Simulation summary

formula  symmetry  system  functional  result  measured
monoclinic Ge₂Bi₂STe₄  Cm  -  DFT (PBEsol)  cell volume per atom 30.4 A^3/atom  -
Li4SiGeO6  Cm  -2.4% uniaxial strain along [001]  vdW-DF2  electron band mass 0.64 m₀  -
orthorhombic CoSO₄  Cmcm  P = 3 GPa  DFT (r2SCAN)  cell volume per atom 10.7 A^3/atom  CoSO4 (Pnma) at ambient pressure: volume = 11.45 Å³/atom (diffraction)
rhombohedral AgHTa₂O₆  R3  -  DFT (PBE)  cell volume per atom 12.9 A^3/atom  -
orthorhombic RhCo₂Ni  Pmm2  -2.4% [010] uniaxial strain  PET-OMat-S (machine-learned potential)  strain energy Es 5.986 meV atom⁻¹; uniaxial stress (+ tensile, − compressive) -6.782 GPa  -
trigonal K₂As₂SnS₆  P-3  +1.5% uniaxial deformation along [11-20], cell otherwise fixed  DFT (PBEsol)  average distance from each atom to its closest neighbor 2.472 Å; shortest S–neighbor distance in the first coordination shell 2.278 Å; longest S bond length in the first coordination shell 2.581 Å  -
trigonal Ge₂Si  P3m1  +1.5% [11-20] uniaxial strain  DFT (PBEsol)  mean transverse strain ε_trans -0.312 %  -
BaAl4  I4/mmm  at 4 GPa  DFT (PBEsol)  electronic density of states near the Fermi level (within about 0.2 eV) 0.247 states/eV per atom  -
rhombohedral BiIn₃O₆  R3  -  HSE06@PBE  calculated band gap Eg 2.79 eV  -
Rb3ScCl6  Fm-3m  -  DFT (r2SCAN)  cell volume per atom 33.9 A^3/atom  volume = 30.52 Å³/atom (293 K, diffraction)
L12 Fe3Ga  Pm-3m  -1.5% biaxial strain in the (001) plane  DFT (PBEsol)  electronic density of states near the Fermi level (within about 0.2 eV) 0.530 states/eV per atom; mean Fermi velocity ⟨vF⟩ 2.654 10⁵ m/s; degree of spin polarisation around EF -11.36 %; maximum local spin moment 2.303 Bohr magnetons; strain energy Es 2.423 meV atom⁻¹; average in-plane stress (σxx + σyy)/2 (tensile > 0) -2.272 GPa  unstrained Fe3Ga (Fm-3m): ordered moment = 2.18 μB (for Fe, 298 K, site D)
rhombohedral ordered Ta₀.₇₅Nb₀.₂₅Co₂  R3m  FM  DFT (r2SCAN)  electronic density of states near the Fermi level (within about 0.4 eV) 0.994 states/eV per atom; degree of spin polarisation around EF 1.21 %; maximum local spin moment 1.474 Bohr magnetons  -
rhombohedral ordered Ge₀.₇₅Si₀.₂₅  R3m  (0001) biaxial strain, ε = -0.75%  Tersoff (force field)  cell volume per atom 21.7 A^3/atom  -
orthorhombic ordered Ge₀.₀₆₂₅Si₀.₉₃₇₅  Amm2  +1.5% (010) biaxial strain, out-of-plane dimension fixed  CHGNet 0.3.0 (machine-learned potential)  strain energy Es 3.734 meV atom⁻¹; average in-plane stress (σxx + σyy)/2 (tensile > 0) 1.899 GPa  -
cubic ordered Ta₃Ge₀.₅Si₀.₅  Pm-3  -  DFT (LDA)  electronic density of states near the Fermi level (within about 0.2 eV) 1.087 states/eV per atom  -
cubic Cu₂O  Pn-3m  +3% [110] uniaxial strain  DFT (PBE)  cell volume per atom 13.6 A^3/atom  unstrained Cu2O (Pn-3m): volume = 12.97 Å³/atom (diffraction)